GGA-PBEsol predicts that Ba4Nb2O9 in P63/m has a computed direct band gap of 3.684 eV. HSE06@PBE gives AlN (+2.4% uniaxial strain along [11-20], other dimensions held) a computed direct band gap of 5.240 eV. As measured, unstrained AlN (wurtzite, P63mc) has a band gap of 6.2 eV (300 K, direct). r²SCAN predicts that Cd2SSe in P-4m2 (+3% biaxial strain in the (001) plane, other dimensions held) has a computed direct band gap of 1.068 eV. revPBE gives TaScBa2O6 in P4/mmm a computed direct band gap of 1.327 eV. Measurements on TaScBa2O6 (Fm-3m) find a band gap of 4.66 eV (powder, diffuse reflectance). HSE06@PBE predicts that AlGa2As3 in Imm2 (+1.6% biaxial strain in the (001) plane, other dimensions held) has a computed direct band gap of 1.292 eV. r²SCAN predicts that Tl12NFBr8 in P4/m (+3% shear strain between [001] and [100]) has a computed direct band gap of 1.274 eV. GLLB-SC gives a sheet of WS2 a computed direct band gap of 2.423 eV. GW (G0W0 from PBE) gives 4H-SiC a computed direct band gap of 4.333 eV. When SiC (3C, F-43m) is measured, the smallest direct gap is 6.0 eV (298 K). HSE06@PBE predicts that MgCd3Zn2S6 in P3m1 (+1.5% uniaxial strain along [1-100]) has a computed direct band gap of 2.234 eV. GGA-PBE predicts that Y2InGaO6 in P-6m2 has a computed direct band gap of 2.472 eV. GW (G0W0 from PBE) predicts that ScGa3N4 in P-6m2 (at 6 GPa) has a computed direct band gap of 2.011 eV. GW (G0W0 from PBEsol) gives ordered Ge0.375Si0.625 in Cmm2 (-1.6% uniaxial strain along [010]) a computed direct band gap of 0.611 eV. PBEsol0 gives SnRb4O4 in P-1 (+1% uniaxial strain along [100]) a computed direct band gap of 4.382 eV. PW91 gives chalcopyrite AlLiTe2 a computed direct band gap of 2.368 eV. r2SCAN+rVV10 gives ScGe2SbTe5 in P3m1 (+0.5% uniaxial strain along [11-20]) a computed direct band gap of 0.344 eV. HSE06@PBE predicts that Cs2Sn2Cl3Br3 in P4mm (+0.8% biaxial strain in the (110) plane) has a computed direct band gap of 1.216 eV. In experiments on unstrained CsSnCl1.5Br1.5 (alloy, Pm-3m), the band gap is 2.26 eV (diffuse reflectance).